Computed values

* hexagonal YRh<sub>4</sub>Ga<sub>6</sub> (space group P-6m2), Pd incorporated on the Rh sublattice (PdRh) (9-fold site), 1 in 12: r2SCAN substitution energy 0.16 eV
* Sc2Si3 (space group Fdd2), (100) surface, 6.7 Å film: PBEsol electronic DOS in a window of about ±0.2 eV centered on the Fermi energy 0.519 states/eV per atom
* Ba3In2Ge2 (space group Immm): r2SCAN electronic DOS in a window of about ±0.4 eV centered on the Fermi energy 0.402 states/eV per atom
* orthorhombic Hf<sub>3</sub>MoC<sub>3</sub>N (space group Amm2): r2SCAN mean atomic volume 11.7 A^3/atom
* orthorhombic Sr<sub>2</sub>SnO<sub>4</sub> (space group Cmce), Cu incorporated on the Sn sublattice (CuSn), 1 in 4: r2SCAN+rVV10 calculated largest gap near E<sub>F</sub> 2.747 eV, calculated occupied-unoccupied gap 0.098 eV; vs measured: undoped Sr2SnO4 (Cmce): optical gap = 4.6 eV (roughly, at an unstated temperature, by optical absorption)
* monoclinic InGa<sub>3</sub>Te<sub>2</sub>Se<sub>2</sub> (space group Cm), two-dimensional structure, 2 layers: r2SCAN (remark: doubtful) valence band maximum below the vacuum level 5.55 eV
* RhNi3Si2 (space group Pmc21), (010) surface, 6.9 Å film: PBEsol electronic DOS in a window of about ±0.2 eV centered on the Fermi energy 0.413 states/eV per atom
* monoclinic InGaNAs (space group Cm), P incorporated on the N sublattice (PN) (next to 1 Ga and 3 In), 1 in 8: r2SCAN substitution energy -0.42 eV
* Sc4GaTe2Se (space group P2/m), neutral Ga-on-Sc antisite (next to 2 Ga, 1 Se and 3 Te), 32-atom cell, from the pure elements: r2SCAN+SOC (remark: doubtful: it includes the strain energy of another functional's geometry) defect formation energy 2.31 eV
* hexagonal Ni<sub>2</sub>Ge (space group P6<sub>3</sub>/mmc), Sb incorporated on the Ge sublattice (SbGe), 1 in 12: HSE06 electronic DOS in a window of about ±0.4 eV centered on the Fermi energy 0.394 states/eV per atom
* FeCu2Al4 (space group R-3m), (0001) surface, 13.2 Å film: WC (remark: doubtful: it includes the strain energy of another functional's geometry) E<sub>surf</sub> 1.57 J/m2
* orthorhombic FeCo<sub>3</sub>Pt<sub>2</sub>Ni<sub>6</sub> (space group Immm): r2SCAN+rVV10 total magnetic moment per atom 1.17 Bohr magnetons per atom
* hexagonal La<sub>2</sub>CrAl<sub>3</sub> (space group P6<sub>3</sub>/mmc), Mo incorporated on the Cr sublattice (MoCr), 1 in 6: HSE06 electronic DOS in a window of about ±0.4 eV centered on the Fermi energy 0.478 states/eV per atom, spin polarization near E<sub>F</sub> -1.85 %, net μ<sub>spin</sub> per cell 16.71 μB, largest local magnetic moment (spin contribution) 3.940 μB
* trigonal Mg<sub>3</sub>H<sub>4</sub>Si<sub>2</sub>O<sub>9</sub> (space group P31m), two-dimensional structure, 2 layers: HSE06+D3 (remark: doubtful) valence band maximum below the vacuum level 1.48 eV
* monoclinic Bi<sub>2</sub>Sb<sub>2</sub>Se<sub>3</sub>Te<sub>3</sub> (space group P2/m): LDA mean atomic volume 29.4 A^3/atom
* orthorhombic Sr<sub>3</sub>Sn<sub>2</sub>O<sub>7</sub> (space group Cmcm), Cu incorporated on the Sn sublattice (CuSn), 1 in 4: PBEsol (remark: doubtful) net μ<sub>spin</sub> per cell 0.375 μB, largest local magnetic moment (spin contribution) 0.161 μB
* orthorhombic LiFeO<sub>3</sub>(100) surface (space group Pnna), 7.1 Å film: HSE06 (remark: not the ground state) valence band maximum below the vacuum level 7.66 eV
* tetragonal YCo<sub>2</sub>Si<sub>2</sub> (space group I4/mmm), neutral Co vacancy (VCo), 25-atom cell: r2SCAN average displacement of first-nearest-neighbor atoms away from the defect site -0.175 Å, largest host-atom relaxation distance 0.190 Å
* cubic Ba<sub>2</sub>GaSn<sub>6</sub> (space group Fm-3m), Ge incorporated on the Ga sublattice (GeGa), 1 in 4: HSE06 electronic DOS in a window of about ±0.4 eV centered on the Fermi energy 0.427 states/eV per atom
* tetragonal Mg<sub>2</sub>SnSiP<sub>4</sub> (space group I-4), Bi incorporated on the Sn sublattice (BiSn), 1 in 8: PBEsol+D3(BJ) (remark: doubtful: the moment doesn't fit the electron count, so bands are partly filled on this k-mesh) net μ<sub>spin</sub> per cell 0.745 μB, largest local magnetic moment (spin contribution) 0.124 μB
* orthorhombic SrPb<sub>2</sub>F<sub>6</sub> (space group Immm): r2SCAN mean atomic volume 16.9 A^3/atom
* monoclinic Sc<sub>6</sub>O<sub>5</sub> (space group C2/m): r2SCAN electronic DOS in a window of about ±0.4 eV centered on the Fermi energy 0.482 states/eV per atom
* WC-type ZrSe: optPBE-vdW mean atomic volume 20.5 A^3/atom
* monoclinic La<sub>4</sub>GeBiTe<sub>2</sub> (space group P2/m), Sr incorporated on the La sublattice (SrLa) (next to 1 Bi, 2 Ge and 3 Te), 1 in 16: PBEsol electronic DOS in a window of about ±0.4 eV centered on the Fermi energy 0.321 states/eV per atom